Calculated properties

PBEsol predicts that a free-standing 2D crystal of As₄Se₃S₃ (+2% uniaxial strain along a shortest lattice vector) (remark: doubtful) has a VBM depth below vacuum of 5.4 eV. r²SCAN+D3(BJ) gives tetragonal MgSn₅O₆ [P4mm, #99] (+1.5% biaxial strain in the (001) plane) (remark: doubtful) an out-of-plane strain normal to (001) of -1.396 %. MACE-MPA-0 (machine-learned potential) gives rhombohedral NaAgNb₂O₆ [R3, #146] a lowest q = 0 optical phonon frequency ν_opt (minus sign if imaginary) of 67.91 cm-1. LDA gives orthorhombic Pb₃HfTi₂O₉ [Cmmm, #65] (at 4 GPa) a directional harmonic mean hole mass ⟨1/mh*⟩⁻¹ of 0.416 m_e. PBE predicts that orthorhombic WCrO₄ [Cmmm, #65] (+1.5% uniaxial strain along [001], other dimensions held) has a magnetic moment per atom of 0.0 Bohr magnetons per atom. revTPSS predicts that trigonal Ga₃PAsSb [P3m1, #156] (remark: doubtful) has a density of states N(E) averaged over approximately EF ± 0.2 eV of 0.024 states/eV per atom. Experimentally, Ag (Fm-3m) has a C44 of 46.1 GPa (single crystal), a Poisson's ratio of 0.38 (bulk), a longitudinal speed of sound of 3.83 km/s, a transverse speed of sound of 1.61 km/s (polycrystal, 295 K) and a Debye temperature of 215 K (fcc, 298 K). revPBE gives cubic silver (Ag) [Fm3̄m, #225] an elastic modulus C44 of 37.31 GPa, a VRH Poisson's ratio of 0.357, a longitudinal wave speed cL in a polycrystal of 3.392 km/s, a transverse sound velocity vt of the polycrystalline aggregate of 1.597 km/s and a θD from elastic constants of 202.5 K. rev-vdW-DF2 predicts that CrVTe4 [P2/m] has a magnetic moment per atom of 0.6 Bohr magnetons per atom. PET-MAD-S 1.6 (machine-learned potential) gives a sheet of SnS2 (+4.5% biaxial strain in its plane) a total energy per atom referenced to zero strain of 44.88 meV/atom and an average in-plane stress (tensile positive) of 3.749 N/m. PBE predicts that L12 TiPd₃ [Pm3̄m, #221] has an average vF of 2.445 10⁵ m/s, a direction-averaged Drude plasma frequency of 2.559 eV and a ⟨ρλ⟩ (orientational average) of 31.88 10⁻¹⁶ Ω m². r2SCAN predicts that orthorhombic Rb₂VOF₄ [Cmcm, #63] has a magnetic moment per atom of 0.1 Bohr magnetons per atom. PBE predicts that RhCoAl2 [P4/mmm] has an incompressibility of 186 GPa.